Calculated properties

r²SCAN predicts that monoclinic PdRh2Te6 (#12) has a volume per atom of 24.9 A^3/atom.
r²SCAN gives cubic V2Ni21B6 (#225) (spin-unpolarized) a volume per atom of 9.5 A^3/atom.
HSE gives orthorhombic CaNb2O6 (#51) a volume per atom of 14.7 A^3/atom. In experiments on CaNb2O6 (Pbcn), the volume is 12.41 Å³/atom (diffraction).
r²SCAN predicts that rhombohedral Sb (R-3m) has a volume per atom of 31.6 A^3/atom. When it is measured, the volume is 30.20 Å³/atom (diffraction).
HSE gives hexagonal Ca3SbBO3 (#194) a volume per atom of 18.3 A^3/atom.
r²SCAN predicts that tetragonal CaNiN (#131) has a volume per atom of 14.6 A^3/atom. In experiments on it, the volume is 14.98 Å³/atom (diffraction).
r²SCAN+rVV10 predicts that hexagonal BaHg3Bi2 (#191) has a volume per atom of 30.7 A^3/atom.
r²SCAN gives cubic Al4Sb3N (#215) a volume per atom of 23.0 A^3/atom.
r²SCAN gives orthorhombic Ho2Pd2Pb (#65) a volume per atom of 22.4 A^3/atom. As measured, Ho2Pd2Pb (P4/mbm) has a volume of 21.76 Å³/atom (diffraction).
r²SCAN predicts that CdZnSb2 (P212121) has a volume per atom of 26.9 A^3/atom.
r²SCAN+rVV10 predicts that trigonal In2MoO6 (#150) has a volume per atom of 12.1 A^3/atom.
HSEsol gives Cs7BaHg4Ge4Te16 (C2) a volume per atom of 36.1 A^3/atom.
vdW-DF-cx predicts that skippenite (Bi2TeSe2) (#166) has a volume per atom of 30.1 A^3/atom. Measurements on Bi2TeSe2 (R-3m) find a volume of 29.43 Å³/atom (diffraction).
r²SCAN+rVV10 gives monoclinic Ca3Ga2P4 (#15) a volume per atom of 22.0 A^3/atom.
DFT-LDA predicts that monoclinic Nb10C7 (#12) has a volume per atom of 12.5 A^3/atom.
r²SCAN predicts that tetragonal Cu2BeGeSe4 (#82) has a volume per atom of 20.2 A^3/atom.